Calculated properties

Zr2MoGe6 (C222), neutral Mo vacancy, 36-atom cell by DFT-PBEsol => density of states within about 0.4 eV of the Fermi level 0.373 states/eV per atom
monoclinic TaNb₂MoGe₈ (tantalum niobium molybdenum germanide) (Pm), Al replacing Ge (AlGe) (site 1 of 8), 1 out of 16 by r2SCAN+SOC => density of states within about 0.4 eV of the Fermi level 0.490 states/eV per atom
monoclinic Y₄SiAsS₂ (P2/m), Sn replacing Si (SnSi), 1 out of 4 by DFT-r2SCAN => density of states within about 0.4 eV of the Fermi level 0.223 states/eV per atom
Sn5Ge2Si5 (P3m1), neutral Ge-on-Sn antisite (site 4 of 5), 36-atom cell by DFT-r2SCAN => density of states within about 0.4 eV of the Fermi level 0.069 states/eV per atom
monoclinic Y₈P₃S₄ (C2/m), neutral vacancy on the P sublattice (VP) (site 2 of 2), 30 atoms per supercell by DFT-HSE06 => density of states within about 0.4 eV of the Fermi level 0.349 states/eV per atom
trigonal LaIrRhO₆ (lanthanum iridium rhodium oxide) (P312) by DFT-r2SCAN (remark: not the ground state) => density of states within about 0.4 eV of the Fermi level 0.397 states/eV per atom, spin polarisation near the Fermi level -38.46 %, largest spin moment on one atom 1.203 μB, energy of mixing from LaIr2O6 and LaRh2O6 in the P-31m structure -23.69 meV/atom
tetragonal V₃P (vanadium phosphide) (I-4), neutral C interstitial (Cᵢ), 32 atoms per supercell by DFT-HSE06 => density of states within about 0.4 eV of the Fermi level 0.498 states/eV per atom
Heusler Co₂FeSi by GAM => density of states within about 0.4 eV of the Fermi level 0.634 states/eV per atom, spin polarisation near the Fermi level -51.68 %, largest spin moment on one atom 2.976 μB [measured: ordered moment = 2.6 μB (L2_1 full Heusler, for Fe, 300 K, XMCD at L2)]
rhombohedral TiMoC (titanium molybdenum carbide) (R3m) by r2SCAN+SOC => density of states within about 0.4 eV of the Fermi level 0.689 states/eV per atom
Mg2LaAg (F-43m), neutral Ag vacancy, 64-atom cell by DFT-PBEsol => density of states within about 0.4 eV of the Fermi level 0.629 states/eV per atom
tetragonal La-Zn-Al compound LaZn₂Al₂ (I4/mmm), Hg replacing Al (HgAl), 1 out of 10 by DFT-PBEsol => density of states within about 0.4 eV of the Fermi level 0.362 states/eV per atom
tetragonal Rh-Pt-In compound RhPt₁₂In₃ (P4/mmm), neutral Rh-on-In antisite (RhIn) (site 2 of 2), 32 atoms per supercell by DFT-PBEsol => density of states within about 0.4 eV of the Fermi level 1.004 states/eV per atom
rhombohedral Sc₈C₃O (R-3m), Ti replacing Sc (TiSc) (next to 3 C), 1 out of 16 by DFT-PBEsol => density of states within about 0.4 eV of the Fermi level 0.710 states/eV per atom
orthorhombic Sr-Pt-Cu-Al compound SrPtCuAl₅ (Imm2), neutral Al interstitial (Alᵢ), 32 atoms per supercell by r2SCAN+SOC => density of states within about 0.4 eV of the Fermi level 0.281 states/eV per atom
hexagonal Nb₅BGe₃ (P6₃/mcm), Sb replacing Ge (SbGe), dopant: Sb, 8.33% by DFT-HSE06 => density of states within about 0.4 eV of the Fermi level 0.395 states/eV per atom
tetragonal Pt-Ni-Pd-Cu compound Pt₄Ni₅PdCu₂ (I4mm) by DFT-PBEsol => density of states within about 0.4 eV of the Fermi level 1.387 states/eV per atom, spin polarisation near the Fermi level -31.83 %, shear modulus (Hill average) 90.57 GPa, Young's modulus (Hill average) 239.8 GPa, highest zone-centre vibration of the computed cell 262.2 cm⁻¹, largest spin moment on one atom 0.746 μB
cubic BaNbO₃ by LDA (VWN) => density of states within about 0.4 eV of the Fermi level 0.248 states/eV per atom
L12 TiPt₃ (Pm-3m), Au replacing Pt (AuPt), 1 out of 24 by DFT-PBEsol => density of states within about 0.4 eV of the Fermi level 0.920 states/eV per atom
cubic U-Ni-In compound UNi₄In (F-43m), Pb replacing In (PbIn), 1 out of 4 by DFT-r2SCAN => density of states within about 0.4 eV of the Fermi level 1.030 states/eV per atom, largest spin moment on one atom 1.569 μB
AgRa2ReS5O (I4mm) by DFT-PBEsol => density of states within about 0.4 eV of the Fermi level 0.621 states/eV per atom, energy of mixing from AgRa2ReO6 and AgRa2ReS6 in the Fm-3m structure -10.66 meV/atom
hexagonal Mg-Au compound Mg₃Au (P6₃cm), Cu replacing Au (CuAu), 1 out of 6 by DFT (LDA) => density of states within about 0.4 eV of the Fermi level 0.305 states/eV per atom
K2TaSnO6 (Fm-3m), neutral Sn interstitial, 30-atom cell by DFT-PBEsol => density of states within about 0.4 eV of the Fermi level 0.088 states/eV per atom
Ti4C3Bi (R-3m) by DFT-r2SCAN (remark: doubtful: the average over energy may be far from the value at the Fermi level itself, and can even change the other way) => density of states within about 0.4 eV of the Fermi level 0.548 states/eV per atom
NbPd6Cu (P4/mmm), neutral Cu-on-Pd antisite (next to 4 Cu and 8 Pd), 32-atom cell by DFT (LDA) => density of states within about 0.4 eV of the Fermi level 0.718 states/eV per atom
trigonal Ti₁₀Ga₆C (titanium gallium carbide) (P-31m), Ge replacing Ga (GeGa), 1 out of 18 by HISS => density of states within about 0.4 eV of the Fermi level 0.555 states/eV per atom
triclinic Fe₂NiP (iron nickel phosphide) (P1), Os replacing Fe (OsFe) (next to 7 Fe, 3 Ni and 4 P), 1 out of 16 by HSE12s => density of states within about 0.4 eV of the Fermi level 0.260 states/eV per atom, spin polarisation near the Fermi level -16.62 %, net spin moment of the cell 46.41 μB, largest spin moment on one atom 3.294 μB
trigonal Ca-Mg-Zn-Al compound CaMgZn₂Al₂ (P-3m1), Ag replacing Zn (AgZn), 1 out of 12 by DFT-HSE06 => density of states within about 0.4 eV of the Fermi level 0.327 states/eV per atom
cubic Cr₄SnSe₈ (chromium tin selenide) (F-43m), neutral Sn-on-Cr antisite (SnCr), 26 atoms per supercell by DFT (LDA) => density of states within about 0.4 eV of the Fermi level 0.299 states/eV per atom, spin polarisation near the Fermi level 41.90 %, net spin moment of the cell 19.75 μB, largest spin moment on one atom 3.192 μB
rhombohedral Al₄Hf₂ZrC₆ (aluminum hafnium zirconium carbide) (R-3m), Sn replacing Al (SnAl) (site 1 of 2), 1 out of 16 by DFT-HSE06 => density of states within about 0.4 eV of the Fermi level 0.073 states/eV per atom
rhombohedral Pt-Ni-Cu-Al compound Pt₂NiCuAl₂ (R3m) by DFT-r2SCAN => density of states within about 0.4 eV of the Fermi level 0.502 states/eV per atom
tetragonal Ti-Nb-Ru compound TiNbRu₂ (P4/mmm), Ta replacing Nb (TaNb), 1 out of 8 by DFT-HSE06 (remark: doubtful: the cells may differ in a second way, such as a distortion that only some of them made, so their differences needn't come from the stated change) => density of states within about 0.4 eV of the Fermi level 0.553 states/eV per atom
Ti2NbRu6Al3 (C2/m), neutral Ru vacancy (next to 4 Al, 1 Nb and 3 Ti), 24-atom cell by optB88-vdW => density of states within about 0.4 eV of the Fermi level 0.621 states/eV per atom